DFT results

According to vdW-DF2, MnNiH4 (P4/mmm) has an atomic volume of 6.5 A^3/atom. According to SevenNet-0 (machine-learned potential), HfSiC<sub>2</sub> (P6<sub>3</sub>mc, #186) (+1.5% biaxial strain in the (10-10) plane) has an atomic volume of 13.0 A^3/atom. According to DFT-LDA, TiMoS2Te2 (P-6m2) (+0.5% biaxial strain in the (0001) plane) has an atomic volume of 20.8 A^3/atom. According to PET-OMAD-S (machine-learned potential), A15 Nb<sub>3</sub>Au (-1% uniaxial strain along [111]) has an atomic volume of 17.3 A^3/atom. In the lab, unstrained Nb3Au (Pm-3n) shows a volume of 17.66 Å³/atom (diffraction). According to r²SCAN, PtPd3CuAl3 (P4mm) has an atomic volume of 14.0 A^3/atom. According to GGA-PBE, perovskite rubidium manganese trifluoride (+2.4% biaxial strain in the (001) plane) has an atomic volume of 16.3 A^3/atom. According to GFN1-xTB (tight binding), beta-gallium(III) oxide (C2/m, #12) has an atomic volume of 11.2 A^3/atom. When it is measured, the volume is 10.44 Å³/atom (273 K, diffraction). At the PET-OMat-S (machine-learned potential) level, VW2Ge3Si3 (I4mm) shows an atomic volume of 14.3 A^3/atom. At the GFN1-xTB (tight binding) level, R8 silicon shows an atomic volume of 19.9 A^3/atom. Experimentally, Si (Fd-3m) has a volume of 20.02 Å³/atom (300 K, diffraction). According to GGA-PBEsol, fluorite-type CoSi2 (Fm-3m) (-2.25% biaxial strain in the (110) plane) has an atomic volume of 12.2 A^3/atom. In experiments on unstrained CoSi2 (Fm-3m), the volume is 12.87 Å³/atom (diffraction). According to MACE-MPA-0+D3(BJ) (machine-learned potential), beta-H<sub>2</sub>CdO<sub>2</sub> (+0.5% biaxial strain in the (0001) plane) has an atomic volume of 10.2 A^3/atom. As measured, unstrained H2CdO2 (Cm) has a volume of 9.85 Å³/atom (diffraction). At the PBE+D3(BJ) level, HfPtS<sub>4</sub> (P2/m, #10) shows an atomic volume of 19.8 A^3/atom. At the EAM (force field) level, CuTa (Cmcm, #63) (remark: doubtful: it relaxed to a cell whose proportions differ from the given one's by over 8%) shows an atomic volume of 14.3 A^3/atom. According to PET-OMAD-S (machine-learned potential), In<sub>2</sub>Sc<sub>3</sub>N<sub>5</sub> (Immm, #71) has an atomic volume of 11.7 A^3/atom. According to GGA-PBE, rock salt zirconium mononitride has an atomic volume of 12.1 A^3/atom. Experiment gives ZrN (Fm-3m) a volume of 11.99 Å³/atom (diffraction). At the r²SCAN level, Sr<sub>2</sub>CaTi<sub>3</sub>O<sub>9</sub> (P4/mmm, #123) shows an atomic volume of 11.8 A^3/atom. According to DFT-LDA, ZrTiGeSi<sub>3</sub> (C2, #5) (+1% biaxial strain in the (001) plane) has an atomic volume of 15.4 A^3/atom. At the MACE-MPA-0 (machine-learned potential) level, CoNiSn<sub>2</sub> (P-3m1, #164) shows an atomic volume of 17.4 A^3/atom. At the PET-MAD-S 1.6+D3(BJ) (machine-learned potential) level, Al<sub>3</sub>V<sub>3</sub>N<sub>8</sub> (R-3m, #166) (-3% biaxial strain in the (0001) plane) shows an atomic volume of 9.2 A^3/atom. At the PET-MAD-S 1.6 (machine-learned potential) level, CsCl-type ruthenium aluminide (at 2.5 GPa) shows an atomic volume of 13.1 A^3/atom. Experiment gives RuAl (Pm-3m) at ambient pressure a volume of 13.39 Å³/atom (diffraction). At the GGA-PBE level, monoclinic GaMgNaO3 (C2/c) shows an atomic volume of 12.5 A^3/atom. At the GGA-PBEsol level, TaNb2CN2 (P-6m2) shows an atomic volume of 10.8 A^3/atom. At the GGA-PBE level, FeSb (iron monoantimonide) (P6<sub>3</sub>/mmc, #194) (spins ferromagnetic) shows an atomic volume of 17.5 A^3/atom. At the r²SCAN level, γ-CuBr (F-43m) shows an atomic volume of 22.8 A^3/atom. When CuBr (F-43m) is measured, the volume is 23.09 Å³/atom (diffraction).